First-principles data

At the r²SCAN level, Pt₃Cd₂Ga [R3̄m] shows a net moment of 0.00 μB/atom.
In experiments on GaP (F-43m), the density is 4138 kg/m³ (zincblende, 298 K) and the cohesive energy is 168.8 kcal/mol, or 3.6599 eV per atom (sphalerite, heat of atomization from formation and evaporation heats). According to r²SCAN, zinc-blende GaP [F-43m] has a density of 4.12 g/cm³, an energy above competing phases of -455 meV/atom and a cohesive energy of 3.64 eV/atom.
At the r²SCAN level, Y3Rh7Ge4 [C2/m] shows an energy of formation of -0.92 eV/atom.
At the r²SCAN+rVV10 level, Sr₄Hf₃TiO₁₂ [Im3̄m] shows a net moment of 0.00 μB/atom.
According to r²SCAN, LaBN₂ [R3̄c] has a calculated band gap of 2.43 eV.
At the r²SCAN+rVV10 level, tricadmium diarsenide (Cd₃As₂) [Ia3̄] shows a net moment of 0.00 μB/atom.
At the r²SCAN level, ScPdSn [Pnma] shows a net moment of 0.00 μB/atom.
According to r²SCAN, Ti₄MoBC₄ [I4/m] has an energy of formation of -0.79 eV/atom.
According to r²SCAN, the Y₄Te₂Se(011̄2) surface [R3̄m] has a work function of 3.69 eV.
At the HSE06 level, Ga4SiC4 [P63mc] shows a calculated band gap of 1.67 eV.
According to HSE06, ordered Ge₀.₂₅Si₀.₇₅ [P4̄m2] has a calculated least direct gap of 1.20 eV and a calculated band gap with spin-orbit coupling of 0.88 eV.
At the r²SCAN level, the PdAuPb(130) surface [Cmcm] shows a surface energy of 0.60 J/m2.
According to r²SCAN, Rh2VSn [I4/mmm] has a largest atomic moment of 1.80 μB, a magnetisation of 0.00 T, a size of the spin polarisation at Fermi level of 0.00 % and a lead of parallel spins over the best other order of -7 meV per magnetic atom.
At the r²SCAN level, BaLa2O2 [P-3m1] shows a calculated band gap of 0.00 eV.
At the r²SCAN level, Ge₁₅VTe₈Se₈ [P1] shows a density of 5.66 g/cm³, an energy above competing phases of 88 meV/atom and a cohesive energy of 3.28 eV/atom.
According to r²SCAN, Ti₃Cu₂ [I4/mmm] has a volume of 14.7 Å³/atom.
At the r²SCAN level, WMo₂ [Fmmm] shows a bulk modulus of 288 GPa.
Experimentally, As2O5 (P212121) has a cohesive energy of 4.0329 eV per atom (0 K). Experimentally, As2O5 (amorphous) has a density of 4.32 g/cm³ (298 K). According to r²SCAN, orthorhombic diarsenic pentoxide has a density of 4.45 g/cm³, an energy above competing phases of -144 meV/atom and a cohesive energy of 4.06 eV/atom.
As measured, CdS (P63mc) has a volume of 25.12 Å³/atom (diffraction). At the HSE06+D3 level, wurtzite cadmium(II) sulfide [P6₃mc] shows a volume of 24.5 Å³/atom.
At the r²SCAN level, the (210) surface of Ag2CuPS4 [Pmn21] shows a surface energy of 0.30 J/m2.
According to r²SCAN, Y₅Al₂O₂ [Imma] has a volume of 22.8 Å³/atom.
According to r²SCAN, the Pt₅CdAs(001) surface [P4/mmm] has an adsorption energy of O by r2SCAN of 1.689 eV, an adsorption energy of OOH by r2SCAN of 3.87 eV and an adsorption energy of O less that of OOH by r2SCAN of -2.19 eV.
At the r²SCAN+U+rVV10 level, the (121) surface of Magnéli phase V5O9 [P-1] shows a work function of 5.42 eV.
According to r²SCAN+U ΔSCF, scaled to measurement, BaSrMgSi₂O₇ [P2₁] has an energy of Ce³⁺'s lowest 4f-5d absorption of 3.82 eV and an energy of Ce³⁺'s 5d-4f emission of 3.67 eV.
At the r²SCAN level, Mg₂Pd₂₁P₆ [Fm3̄m] shows an energy of formation of -0.56 eV/atom.
At the r²SCAN level, the (001) surface of Er5NiS4 [I4/m] (remark: on (001), next to Er and Ni) shows an energy of NH3's fragments side by side in r2SCAN of -2.49 eV.
According to r²SCAN0, Y₈Sc₇GaO₂₄ [P1̄] has a density of 5.15 g/cm³ and an energy above competing phases of 26 meV/atom.
At the r²SCAN level, the B19 WIr(011) surface shows a surface energy of 3.09 J/m2.
According to PBEsol, MAX-phase Ta₂GaC has a volume of 14.0 Å³/atom.
According to the study of doping limits (r²SCAN, against HSE06's band edges), pyrite-type CdS2 [Pa-3] has a n-type doping limit below the conduction-band bottom of 1.18 eV and a p-type doping limit above the valence-band top of -0.70 eV.
According to r²SCAN+rVV10, the (0001) surface of KSmSe2 [R-3m] has a surface energy of 0.60 J/m2.
At the r²SCAN level, Ti₃Ta₂B₆ [Cmmm] shows a volume of 10.2 Å³/atom.